Within HSE06, the (100) surface of PbSbO<sub>2</sub>Br (I4mm, #107) (5.9-Å-thick slab) is found to have a theoretical smallest direct gap of 2.096 eV. Experimentally, bulk PbSbO2Br (alloy, I4/mmm) has a band gap of 2.67 eV (UV/Vis diffuse reflectance).

A sheet of In4Se3S (Cm) (1 layer) was studied in LDA, where its theoretical smallest direct gap equals 1.592 eV.

SiGeN2O (P21) was studied in HSE06@PBE, where its theoretical smallest direct gap equals 5.650 eV.

A free-standing 2D crystal of BiSbSeTe<sub>2</sub> (C2/m, #12) (1L) was studied in LDA, where its theoretical smallest direct gap equals 1.022 eV.